Simulation summary

| crystal | symmetry | case | method | remark | result | experiment |
|---|---|---|---|---|---|---|
| Ni2Cu2Zn3Ge | P4/mmm | (110) surface | RPBE | on (110), next to Cu and Ni | barrier to splitting gaseous H2 in RPBE 0.47 eV; transition-state energy for splitting H2 in RPBE 0.47 eV; energy of H2's fragments side by side in RPBE 0.19 eV | - |
| Cu13NiO8 | Cm, No. 8 | - | r2SCAN meta-GGA | - | density 6.03 g/cm³; energy above competing phases 119 meV/atom; cohesive energy 4.02 eV/atom; states at Fermi level 0.26 per eV per atom | - |
| Ca7LaCr7SiO32 | I222, No. 23 | - | r2SCAN+U | - | bulk modulus 82 GPa | - |
| Na3Nb2O4 | P-3m1, No. 164 | - | r2SCAN+rVV10 | - | net moment 0.00 μB per atom | - |
| ordered Ti3In0.5Ga0.5(101) surface | Cmmm, No. 65 | - | r2SCAN meta-GGA | - | surface energy 1.77 J/m² | - |
| Be2SnGe2As2Te | P-4m2, No. 115 | - | r2SCAN meta-GGA | - | volume 22.7 Å³ per atom | - |
| SrSO4 | P2_1/c, No. 14 | - | r2SCAN meta-GGA | - | volume 13.3 Å³ per atom | SrSO4 (Pnma): volume 12.83 Å³/atom (diffraction) |
| KNH2 | P21/m | - | vdW-DF3-opt2 | - | density 1.78 g/cm³; energy above competing phases -79 meV/atom | density 1.59 g/cm³ |
| MoC | I41md | dilute Cu solute | r2SCAN meta-GGA | - | heat of solution of Cu 4.06 eV; heat of solution of Cu at saturation 4.06 eV; change of volume by one atom of Cu -1.3 Å³; excess of the heat at saturation over that from the element 0.00 eV | - |
| (As4SeS2)(As4S3)2 | P-1, No. 2 | - | r2SCAN+D4 | - | density 3.58 g/cm³; energy above competing phases 19 meV/atom | - |
| Ac2Pd6Si(01-12) surface | P-3m1, No. 164 | - | r2SCAN meta-GGA | - | work function 3.26 eV | - |
| Y2SiO5 | P21/c | - | r2SCAN meta-GGA | - | density 4.75 g/cm³; energy above competing phases 12 meV/atom; cohesive energy 7.03 eV/atom | Y2SiO5 (phase not stated): density 4.49 g/cm³ |
| InOF | P63mc | - | HSE06 hybrid DFT | - | calculated band gap 3.25 eV | - |
| Os2HfSi | Fm-3m, No. 225 | - | r2SCAN meta-GGA | - | shear modulus 118 GPa; Young's modulus 310 GPa | - |
| pyrochlore TlNbO3 | - | - | DFT (PBEsol) | - | bulk modulus 134 GPa | - |
| Ca2LaYGa2O8 | P2_1/m, No. 11 | pH: 7 | a Pourbaix diagram (r2SCAN, with tabulated energies of ions and oxides) | - | driving force to decompose in water at pH 7 and 1.23 V 0.26 eV per atom; share of its atoms other than O and H that dissolve or leave as gas at pH 7 and 1.23 V 67 %; volume of the solids with oxygen that it turns into at pH 7 and 1.23 V, over its own 0.3 | - |
| BaTa2Se4 | Pbcm, No. 57 | - | r2SCAN+rVV10 | - | bulk modulus 72 GPa | - |
| Tb2MnSe4 | Pnma, No. 62 | - | r2SCAN meta-GGA | - | volume 28.0 Å³ per atom | - |
| KMg2V4Si8O24 | P2/m | - | r2SCAN meta-GGA | - | shear modulus 27 GPa; Young's modulus 71 GPa | - |
| ScIr2Al(100) surface | Fm-3m, No. 225 | - | r2SCAN meta-GGA | - | surface energy 2.50 J/m² | - |
| RbTlBi2Se4 | R-3m, No. 166 | - | r2SCAN+rVV10 | - | energy of formation -0.71 eV per atom | - |
| FeRuGe3(112) surface | P-4c2, No. 116 | - | PET-MAD | - | adsorption energy of whole H2 by a learned potential, which relaxed the structures -0.89 eV | - |
| WNiPt(013) surface | Imm2, No. 44 | treated as non-magnetic | r2SCAN meta-GGA | - | surface energy 2.73 J/m² | - |
| BiAs | R32, No. 155 | treated as non-magnetic | r2SCAN+rVV10 | - | density 7.75 g/cm³; cohesive energy 2.75 eV/atom; states at Fermi level 0.265 per eV per atom | - |